Simulation summary

## monoclinic CdO4Zn3 (No. 8)
SevenNet-0 (machine-learned potential) results
ΔHf: -1.34 eV per atom

## NiAs-type MnSe
LDA results
volume per atom: 17.3 Å³/atom
experiment: MnSe (P63mc): volume 24.70 Å³/atom (diffraction)

## Ga5AlN6 (Cm), +2.4% biaxial strain in the (001) plane
HSE06@PBE results
calculated VBM–CBM gap: 2.94 eV

## orthorhombic AsGe2Sn (No. 25)
PET-OMat-S (machine-learned potential) results
remark: without LO-TO splitting
top zone-centre optical mode: 166 cm^-1

## monoclinic O5SbTa (No. 6), (100) in-plane biaxial strain of -0.8%
LDA results
E(ε) − E(0): 1.694 meV/atom
average in-plane normal stress (+ tensile, − compressive): -2.154 GPa

## monoclinic NiPd2PtSi4 (No. 6)
r2SCAN+rVV10 results
electronic DOS in a window of about ±0.2 eV centered on the Fermi energy: 0.244 states/eV per atom

## orthorhombic K2LiS4V (No. 70), (001) in-plane biaxial strain of +1%
PBEsol results
calculated VBM–CBM gap: 1.50 eV

## tetragonal O3PbSn (No. 99), same cell size and shape as PbTiO3
PBEsol results
hole conductivity effective mass (directional harmonic mean): 0.665 m0

## rhombohedral As6Ga7P (No. 160), (0001) in-plane biaxial strain of -1.2%
PBE results
volume per atom: 22.9 Å³/atom

## rhombohedral GaLuO3 (No. 146)
PET-MAD-S 1.6 (machine-learned potential) results
elastic modulus C44: 40.12 GPa

## zinc blende CHf
SCAN results
calculated direct gap Eg,dir: 0.555 eV

## orthorhombic CSi (No. 25), (100) in-plane biaxial strain of +4.5%
LDA results
electronic DOS in a window of about ±0.4 eV centered on the Fermi energy: 0.188 states/eV per atom

## tetragonal As2Ga3N (No. 119)
PET-OMat-S (machine-learned potential) results
elastic modulus C44: 57.47 GPa
Poisson's ratio (Hill): 0.244
Vickers hardness predicted by an empirical model: 7.295 GPa
longitudinal wave velocity of the polycrystalline aggregate: 5.145 km s⁻¹
polycrystalline transverse sound velocity: 2.992 km s⁻¹
Debye temperature derived from elastic moduli: 369.5 K

## orthorhombic Lu2NbSc (No. 25)
WC results
calculated VBM–CBM gap: 0.00 eV

## trigonal FeNiPt (No. 156), (0001) in-plane biaxial strain of -2%
PBEsol results
lattice parameter a: 2.588 Å
c lattice constant: 6.333 Å
crystallographic density Dx: 14.00 g/cm3
average nearest-neighbor distance: 2.497 Å
shortest bond length from Ni to its first coordination sphere: 2.451 Å
distance from nickel to the furthest atom in its first coordination sphere: 2.664 Å

## monoclinic HfO4Zr (No. 14)
MACE-MPA-0 (machine-learned potential) results
relative energy vs. the P-4m2 polymorph: -10.76 meV/atom

## hexagonal Ga3InN4 (No. 186)
PBE0@PBE results
calculated direct gap Eg,dir: 2.936 eV
experiment: In0.25Ga0.75N (alloy, wurtzite, P63mc): band gap 2.71 eV (film, spectroscopic ellipsometry)

## orthorhombic AsGa4P2Sb (No. 25)
PBEsol results
remark: doubtful: it includes the strain energy of another functional's geometry
ΔHf: -0.26 eV per atom

## tetragonal InNaO (No. 123), (001) in-plane biaxial strain of -0.75%
PBE results
calculated VBM–CBM gap: 0.00 eV

## orthorhombic GaIn2Sb3 (No. 44)
PET-OMat-S (machine-learned potential) results
remark: without LO-TO splitting
top zone-centre optical mode: 191 cm^-1

## rhombohedral AlInO3 (No. 161)
r2SCAN results
calculated direct gap Eg,dir: 3.101 eV

## monoclinic As2Co2Cs2O7 (No. 8)
PBE+U results
lattice parameter a: 10.72 Å
length of lattice vector b: 10.26 Å
c lattice constant: 5.640 Å
conventional-cell β: 121.5 deg

## monoclinic Al3GaO12Zn6 (No. 8), (001) in-plane biaxial strain of +2%
AM05 results
calculated direct gap Eg,dir: 1.522 eV

## monoclinic In3N8Sc4Y (No. 6), (001) in-plane biaxial strain of +0.8%
r2SCAN results
remark: doubtful
hole conductivity effective mass (directional harmonic mean): 0.639 m0

## β-Ga2O3, uniaxial strain ∥ [010]: +1%
PET-OMat-S+D3(BJ) (machine-learned potential) results
E(ε) − E(0): 0.865 meV/atom
axial stress under uniaxial loading (tensile positive): 2.516 GPa

## beta-Sn (No. 141), uniaxial strain ∥ [110]: -0.8%
GFN1-xTB (tight binding) results
E(ε) − E(0): 0.332 meV/atom
axial stress under uniaxial loading (tensile positive): -0.604 GPa

## trigonal Hg4S2SeTe (No. 156), ordered P3m1 structure with 20% unlike-atom pairs
PBEsol results
crystallographic density Dx: 7.798 g/cm3
average nearest-neighbor distance: 2.608 Å
lattice parameter a: 4.316 Å
c lattice constant: 28.32 Å

## tetragonal AuCs2I6Tl (No. 123), under 2 GPa
r2SCAN results
volume per atom: 40.0 Å³/atom

## orthorhombic NiPdSi2 (No. 31), uniaxial strain ∥ [001]: +3%
PBE results
volume per atom: 13.9 Å³/atom

## tetragonal Nb4Ru7Ta3 (No. 99), (001) in-plane biaxial strain of +0.75%
PBE results
electronic DOS in a window of about ±0.4 eV centered on the Fermi energy: 0.939 states/eV per atom
average in-plane normal stress (+ tensile, − compressive): 1.838 GPa

## orthorhombic Cs2FeS2 (No. 72)
LDA results
largest atomic spin magnetic moment: 2.959 μB

## Cd2Hg2S3Se (P3m1), +2% biaxial strain in the (10-10) plane
PBEsol results
E(ε) − E(0): 4.557 meV/atom
average in-plane normal stress (+ tensile, − compressive): 1.485 GPa